DFT results

At the GGA-PBE level, L10 ZnNi in P4/mmm (+1% [110] uniaxial strain) (remark: without LO-TO splitting) shows a maximum zone-center phonon frequency (no LO-TO splitting) of 247 cm⁻¹.
At the MACE-MPA-0 (machine-learned potential) level, Ni3Cu3Sn2 in Pmm2 (remark: without LO-TO splitting) shows a maximum zone-center phonon frequency (no LO-TO splitting) of 215 cm⁻¹.
According to LDA, GeSi3 in R3m ((0001) in-plane biaxial strain of -1.5%) (remark: without LO-TO splitting) has a maximum zone-center phonon frequency (no LO-TO splitting) of 517 cm⁻¹. In the lab, Si0.75Ge0.25 (diamond-type random alloy, Fd-3m) shows a highest zone-centre phonon of 502 cm⁻¹ (film, 300 K, Raman scattering).
According to LCBOP (force field), C in Fd-3m (+3.6% biaxial strain in the (001) plane) (remark: without LO-TO splitting) has a maximum zone-center phonon frequency (no LO-TO splitting) of 1147 cm⁻¹. In the lab, unstrained C (diamond, Fd-3m) shows a highest zone-centre phonon of 1332 cm⁻¹ (single crystal, Raman).
At the PET-OMAD-S (machine-learned potential) level, ZnHg3Te4 in P-4m2 ((001) in-plane biaxial strain of -1.2%) (remark: without LO-TO splitting) shows a maximum zone-center phonon frequency (no LO-TO splitting) of 176 cm⁻¹.
At the GGA-PBE level, rock salt hafnium monocarbide in Fm-3m ((001) in-plane biaxial strain of -1%) (remark: without LO-TO splitting) shows a maximum zone-center phonon frequency (no LO-TO splitting) of 457 cm⁻¹.
At the PET-OMat-S (machine-learned potential) level, ScZnGe in P-62m (remark: without LO-TO splitting) shows a maximum zone-center phonon frequency (no LO-TO splitting) of 228 cm⁻¹.
According to r²SCAN, GaIn2Sb3 in Imm2 (remark: without LO-TO splitting) has a maximum zone-center phonon frequency (no LO-TO splitting) of 208 cm⁻¹.